Simulation summary

With DFT-PBEsol, we obtain for černýite (Cu2CdSnS4) a mean atomic volume of 21 Å^3/atom.
Measurements on unstrained CoCrO4 (Cmcm) find a volume of 11.92 Å³/atom (diffraction). Calculations on CoCrO4 (Cmcm) (+2.4% biaxial strain in the (010) plane) with DFT-PBE (remark: doubtful) yield a mean atomic volume of 12 Å^3/atom.
In experiments on GeSe (Pnma), the volume is 22.91 Å³/atom (diffraction). With DFT-PBEsol, we obtain for rock-salt GeSe a mean atomic volume of 21 Å^3/atom.
With PET-MAD-S 1.6 (machine-learned potential), we obtain for Sc2TaNbRu4Si4 (Pm) a mean atomic volume of 15 Å^3/atom.
Calculations on Hg2BiBr (R-3m) (at 2 GPa) with DFT-PBE yield a mean atomic volume of 30 Å^3/atom.
Calculations on Mg3SeTe2 (P3m1) with DFT (LDA) (remark: doubtful) yield a mean atomic volume of 30 Å^3/atom.
In the lab, MgGeO3 (C2/c) at ambient pressure shows a volume of 10.88 Å³/atom (293 K, diffraction). With revPBE+D3(BJ), we obtain for MgGeO3 (P4mm) (at 1 GPa) a mean atomic volume of 11 Å^3/atom.
Experimentally, SrFe2As2 (I4/mmm) has a volume of 19.04 Å³/atom (diffraction). Calculations on SrFe2As2 (I4/mmm) with DFT-PBE (remark: doubtful) yield a mean atomic volume of 18 Å^3/atom.
Calculations on Co7Ge4 (P-6m2) with SevenNet-0 (machine-learned potential) yield a mean atomic volume of 12 Å^3/atom.
Calculations on PdFe (Pm-3m) (at 7.5 GPa) with MACE-MPA-0 (machine-learned potential) yield a mean atomic volume of 14 Å^3/atom.
Experiment gives unstrained BaTiO3 (R3m) a volume of 12.84 Å³/atom (diffraction). Calculations on rhombohedral BaTiO3 (-1.2% biaxial strain in the (0001) plane) with DFT (LDA) yield a mean atomic volume of 12 Å^3/atom.
Calculations on BaMgF2I2 (Cm) with DFT-PBE yield a mean atomic volume of 29 Å^3/atom.
With MACE-MPA-0 (machine-learned potential), we obtain for Fe2CoPtB2 (Fmm2) a mean atomic volume of 10 Å^3/atom.
Calculations on Ni6GeSi5 (Pmm2) (-2.4% biaxial strain in the (001) plane) with PET-OMat-S (machine-learned potential) yield a mean atomic volume of 11 Å^3/atom.
Calculations on GaAlNP (Pmm2) (+1% biaxial strain in the (001) plane) with SevenNet-l3i5 (machine-learned potential) yield a mean atomic volume of 15 Å^3/atom.
With DFT-PBE, we obtain for AlP (P63/mmc) a mean atomic volume of 20 Å^3/atom.
In experiments on Sr2BN2Cl (Pnma), the volume is 19.87 Å³/atom (diffraction). With PET-OMAD-S (machine-learned potential), we obtain for Sr2BN2Cl (R-3m) a mean atomic volume of 20 Å^3/atom.
Calculations on MgMnTe2 (P-4m2) with SevenNet-0+D3(BJ) (machine-learned potential) yield a mean atomic volume of 32 Å^3/atom.
Calculations on Cd2SSe (Cm) (Cm order with 50% unlike pairs) with DFT-PBEsol yield a mean atomic volume of 26 Å^3/atom.
Calculations on Ga5P2As2Sb (R3m) with DFT-PBE yield a mean atomic volume of 24 Å^3/atom.
With DFT-PBE, we obtain for Zr2Nb2MoC5 (R-3m) a mean atomic volume of 12 Å^3/atom.
In the lab, unstrained TiO2 (P42/mnm) shows a volume of 10.41 Å³/atom (diffraction). With Buckingham (force field), we obtain for TiO2 (P3221) (+0.8% uniaxial strain along [1-100]) a mean atomic volume of 21 Å^3/atom.
With DFT-PBE, we obtain for SiGe (P63mc) a mean atomic volume of 22 Å^3/atom.
With optB88-vdW, we obtain for RuAuAg2 (Pmm2) a mean atomic volume of 17 Å^3/atom.
Calculations on Tl2Ga2SeTe3 (Cmcm) with PET-OMAD-S (machine-learned potential) yield a mean atomic volume of 29 Å^3/atom.
With SevenNet-0+D3(BJ) (machine-learned potential), we obtain for Li4SrTe2Br2 (P4/mmm) a mean atomic volume of 28 Å^3/atom.
Calculations on TiWAg2S4 (P3m1) (at 1 GPa) with MACE-MPA-0 (machine-learned potential) yield a mean atomic volume of 18 Å^3/atom.
Calculations on Sr2ZrHfO6 (P4/mmm) with DFT-PBEsol yield a mean atomic volume of 14 Å^3/atom.
Calculations on Ti2GaAl (P4/mmm) (+2.25% biaxial strain in the (001) plane) with DFT-PBE yield a mean atomic volume of 16 Å^3/atom.
Experiment gives Rh2P (Fm-3m) a volume of 13.90 Å³/atom (diffraction). With rSCAN, we obtain for antifluorite Rh2P a mean atomic volume of 14 Å^3/atom.
Calculations on TaMoCo6 (P4/mmm) with EAM (force field) yield a mean atomic volume of 12 Å^3/atom.
Experimentally, Al (Fm-3m) has a volume of 16.60 Å³/atom (diffraction). Calculations on Al (Fm-3m) with DFT (r2SCAN) yield a mean atomic volume of 16 Å^3/atom.